| Formula | Symmetry | Case | Method | Remark | Average volume per atom [Å^3/atom] | measured |
|---|---|---|---|---|---|---|
| MoZrO₄ | P2₁, #4 | +3% uniaxial strain along [001] | PET-OMAD-S (machine-learned potential) | - | 11 | - |
| cubic dimagnesium stannide | - | - | PBEsol | - | 26 | volume 25.73 Å³/atom (diffraction) |
| BaGeF6 | R-3m | +0.8% biaxial strain in the (0001) plane | PBE | - | 15 | unstrained BaGeF6 (R-3m): volume 13.63 Å³/atom (diffraction) |
| MnLiCO₄ | Pnma, #62 | - | PBE+U | - | 12 | - |
| Sn₃SiC₄ | Amm2, #38 | Imm2 order | PBE | - | 15 | - |
| ZnCdSeTe | P3m1, #156 | - | PBE | - | 29 | - |
| AlGaP₂ | P3m1, #156 | P3m1 order with 25% unlike pairs | RPBE | - | 22 | - |
| Ge6SiC5 | Cm | at 12 GPa | GFN1-xTB (tight binding) | - | 13 | - |
| PX-phase lead(II) titanate | - | - | CHGNet 0.3.0 (machine-learned potential) | - | 15 | volume 14.65 Å³/atom (293 K, diffraction) |
| Mo₂Nb₂Se₅S | Pm, #6 | - | GFN1-xTB (tight binding) | - | 19 | - |
| Ti₂Y₂O₃S₃ | P4̄m2, #115 | - | PBEsol | - | 17 | - |
| Ta₃HfN₄ | R3̄m, #166 | at 2 GPa | PET-OMAD-S (machine-learned potential) | - | 11 | - |
| zinc-blende SiGe | - | +0.75% biaxial strain in the (001) plane | SevenNet-0 (machine-learned potential) | - | 22 | - |
| ZnCdO₂ | P3m1, #156 | +3% biaxial strain in the (0001) plane | SevenNet-0+D3(BJ) (machine-learned potential) | - | 15 | - |
| GeSi₄C₅ | Cm, #8 | +1.5% uniaxial strain along [010] | PET-OMAD-S (machine-learned potential) | - | 11 | - |
| GaInAs₂ | P3m1, #156 | - | PBE | - | 27 | - |
| Hf3TiN4 | Pmm2 | -0.75% uniaxial strain along [001] | r2SCAN | - | 11 | - |
| β-trilithium nitride | P6₃/mmc, #194 | +1.5% biaxial strain in the (10-10) plane | LDA | - | 8 | unstrained Li3N (P6/mmm): volume 11.36 Å³/atom (diffraction) |
| cubic dipotassium hexabromorhenate | Fm3̄m, #225 | +2% biaxial strain in the (111) plane | PBE | not the ground state | 34 | unstrained K2ReBr6 (Fm-3m): volume 31.65 Å³/atom (diffraction) |
| BST 50/50 | Pmm2, #25 | - | PBEsol | - | 12 | - |
| Zr4CN3 | Cmmm | +1.5% biaxial strain in the (001) plane | MACE-MPA-0 (machine-learned potential) | - | 13 | - |
| GaAl₃P₂As₂ | Fmm2, #42 | - | GFN1-xTB (tight binding) | - | 22 | - |
| cadmium osmate | Fd3̄m, #227 | -1% uniaxial strain along [111] | PET-OMAD-S (machine-learned potential) | - | 12 | - |
| hexagonal-diamond Ge | P63/mmc | - | PET-MAD-S 1.6 (machine-learned potential) | - | 23 | Ge (Fd-3m): volume 22.64 Å³/atom (298 K, diffraction) |
| Mo₄Te₃S₅ | Cm, #8 | -1% biaxial strain in the (100) plane | PET-OMat-S+D3(BJ) (machine-learned potential) | - | 20 | - |
| TiOSe | F-43m | - | PBE | - | 16 | - |
| GeSi₃C₃Sn | P3m1, #156 | at 2 GPa | rev-vdW-DF2 | - | 14 | - |
| NiCoSi₄ | P4/mmm, #123 | - | GFN1-xTB (tight binding) | - | 14 | - |
| BiGaPt₂Mn₂ | R3m, #160 | spins ferromagnetic | PBEsol | - | 19 | - |
| dipotassium sodium aluminum hexafluoride | Fm3̄m, #225 | - | PBE | - | 14 | volume 13.36 Å³/atom (diffraction) |
| B2 ZrRu | Pm-3m | at 10 GPa | MS2 | - | 16 | ZrRu (Pm-3m) at ambient pressure: volume 17.16 Å³/atom (diffraction) |
| rock-salt ScN | Fm-3m | - | AM05 | - | 11 | volume 11.46 Å³/atom (diffraction) |